Calculated properties

[MACE-MPA-0+D3(BJ) (machine-learned potential)] In2TeS4 (C2/m, No. 12), -2.25% equibiaxial strain in (001): energy relative to the unstrained cell = 4.664 meV/atom, mean in-plane stress, positive in tension = -1.277 GPa
[PBEsol] C40 chromium disilicide, at a pressure of 10 GPa: calculated band gap = 0.36 eV; vs observed: CrSi2 (P6222) at ambient pressure: band gap = 0.34 eV (300 K, bulk sample)
[N12] B-vanadium(V) oxide, under +3% shear between [001] and [010]: calculated smallest direct gap = 1.448 eV; vs observed: unstrained V2O5 (Pmmn): smallest direct gap = 2.3 eV (powder, diffuse reflectance)
[HSE12s] Ca3GaO (Pm-3m): calculated band gap = 0.00 eV
[r²SCAN+D3(BJ)] AlPGeS (P3m1, No. 156), at the lattice parameters of AlPSiS (remark: without LO-TO splitting): highest zone-center phonon = 467 cm⁻¹
[HSE06] LiSrBi (P4/nmm): calculated band gap = 1.22 eV
[MACE-MPA-0 (machine-learned potential)] Pb3SrO4 (Cmmm, No. 65): formation energy = -1.53 eV per atom
[PBEsol] SrLa2YRu (P4/mmm): formation energy = -0.09 eV per atom
[MACE-MPA-0 (machine-learned potential)] NbRuB (P-62m) (remark: without LO-TO splitting): highest zone-center phonon = 506 cm⁻¹
[r2SCAN] In5P3AsSb (Cm), +1.5% biaxial strain in the (001) plane: calculated smallest direct gap = 0.275 eV
[r2SCAN] periclase (magnesium oxide), under +3% shear between [001] and [110]: mean distance to the nearest neighbour = 2.102 Å, shortest distance from Mg to its first shell of neighbours = 2.102 Å, longest distance from Mg to its first shell of neighbours = 2.102 Å
[HISS] CaZr2SO8 (Cmmm, No. 65): calculated band gap = 4.11 eV
[PBEsol] TaSi (Cmcm, No. 63): volume = 15.0 Å³ per atom
[r2SCAN] In2Al2AsSb3 (P3m1, No. 156) (remark: without LO-TO splitting): highest zone-center phonon = 347 cm⁻¹
[HSE06] MgSc2Cd (P4/mmm, No. 123): lowest optical phonon at the zone centre (negative if imaginary) = 83.04 cm⁻¹
[M11-L] Hf3N2 (R3m): density of states within about 0.2 eV of the Fermi level = 0.448 states/eV per atom
[optB88-vdW] Al3GaSb3P (R3m, No. 160): bulk modulus = 54 GPa
[PBEsol] Na3TeF (Pm-3m, No. 221) (remark: without LO-TO splitting): highest zone-center phonon = 238 cm⁻¹
[PBEsol] Ca2SrO3 (P-3m1, No. 164): elastic Debye temperature = 561.6 K
[HISS] manganese metasilicate (R-3, No. 148), -0.8% equibiaxial strain in (0001): lowest optical phonon at the zone centre (negative if imaginary) = 184.4 cm⁻¹
[PBE0] LiAuO2 (Cmcm, No. 63): calculated smallest direct gap = 4.122 eV
[PET-OMat-S (machine-learned potential)] TaTi2W3 (P4/mmm, No. 123): bulk modulus = 194 GPa
[PBEsol] VMo3Cu4Al4 (I4mm, No. 107): density of states within about 0.4 eV of the Fermi level = 0.477 states/eV per atom
[PBEsol] TiV5 (P-3m1, No. 164): volume = 13.5 Å³ per atom